* Ti4PtAg (Cmmm): hybrid DFT (HSE06) (remark: doubtful: it relaxed to a cell whose proportions differ from the given one's by over 8%) calculated bandgap energy 0.00 eV
* zirconium gallium tin nitride (Zr₄GaSnN₂) (P-6m2): MACE-MPA-0 (machine-learned potential) (remark: without LO-TO splitting) highest-frequency Γ mode without LO–TO splitting 422 cm-1
* HfPdCuSn₂ intermetallic (I-4m2): DFT (PBEsol) (remark: doubtful: the cell is unstable against strain in DFT) C11 109.3 GPa, C12 135.2 GPa, C13 109.4 GPa, C33 162.3 GPa, C44 30.64 GPa
* vanadium gallium fluoride (VGaF₆) (R-3): LDA+U largest local spin magnetic moment μ_spin 1.845 μB
* ZnAg intermetallic (P-3m1): optPBE-vdW average volume per atom 16.7 A^3/atom; vs experiment: ZnAg (Pm-3m): volume = 15.72 Å³/atom (diffraction)
* cesium tin mercury bromide (Cs₂SnHgBr₆) (R-3), +2.4% biaxial strain in the (0001) plane: MACE-MPA-0+D3(BJ) (machine-learned potential) average volume per atom 37.7 A^3/atom
* GeSi₅ (Imm2): evGW0@PBEsol calculated smallest direct gap 1.556 eV
* Ga₂AlSbAs₂ (C222): PET-MAD-S 1.6 (machine-learned potential) (remark: doubtful: the cell and its end members may not have kept one structure) enthalpy of mixing ΔH_mix from the F222 end members Ga₂AlSb₃ and Ga₂AlAs₃ 32.07 meV per atom
* Hf₂RhPt₃ intermetallic (P4mm): HISS average volume per atom 16.8 A^3/atom
* cobalt palladium zinc nitride (CoPdZn₂N) (P4/mmm): PBEsol+DMFT maximum PM-phase persistent d-shell moment 0.447 μB, largest unscreened (instantaneous) d-shell local moment 1.453 μB, ratio of the quasiparticle effective mass to the band mass 1.621
* ZrNH (F-43m): rev-vdW-DF2 (remark: without LO-TO splitting) highest-frequency Γ mode without LO–TO splitting 1166 cm-1
* ScCdPt₂In₂ intermetallic (P-4m2): DFT (PBEsol) average volume per atom 21.4 A^3/atom
* ZrNbCO (P4/mmm): DFT (PBEsol) bulk elastic modulus 269 GPa
* barium indium nitride (BaInN) (P4/nmm): hybrid DFT (HSE06) (remark: without LO-TO splitting) highest-frequency Γ mode without LO–TO splitting 595 cm-1
* rubidium potassium calcium antimonide (RbKCa₂Sb₂) (P4mm): PET-OMat-S (machine-learned potential) lowest q = 0 optical phonon frequency ν_opt (minus sign if imaginary) 46.48 cm-1
* open-framework Si (Si24) (Cmcm), +0.5% biaxial strain in the (010) plane: SevenNet-0 (machine-learned potential) strain energy 0.389 meV per atom, ⟨σ∥⟩ (tension positive) 0.569 GPa
* zinc gold fluoride (ZnAu₂F₈) (C2/m): r2SCAN+rVV10 (remark: doubtful) mh* (harmonic average over directions) 3.416 m0
* Ti₂InC MAX phase: hybrid DFT (HSE06) lowest q = 0 optical phonon frequency ν_opt (minus sign if imaginary) 68.48 cm-1
* calcium indium aluminum sulfide (CaInAlS₄) (Cmcm): DFT (PBEsol) lowest q = 0 optical phonon frequency ν_opt (minus sign if imaginary) 12.90 cm-1, mean high-frequency relative permittivity 5.280, long-wavelength index of refraction (isotropic average) 2.298
* tetradymite-type Sb₂SeTe₂, at 3 GPa: r2SCAN+D3(BJ) change in cell volume -7.030 %
* tungsten titanium carbide (WTiC₂) (P-6): PET-OMat-S (machine-learned potential) polycrystalline shear modulus in the Voigt-Reuss-Hill approximation 108.5 GPa, E_Hill 285.6 GPa, C11 363.7 GPa, C12 222.6 GPa, C13 138.7 GPa, C33 615.9 GPa
* TiIrMgAl intermetallic (F-43m), on the lattice of TiIrZnAl: DFT (r2SCAN) mean nearest-neighbor separation 2.650 Å, average Mg-site bond length (8 nearest neighbors) 2.650 Å
* beryllium cadmium oxide (BeCdO₂) (I-42d), at 12 GPa: N12-SX calculated bandgap energy 3.18 eV
* wurtzite MgTe: HSE12s lowest q = 0 optical phonon frequency ν_opt (minus sign if imaginary) 42.03 cm-1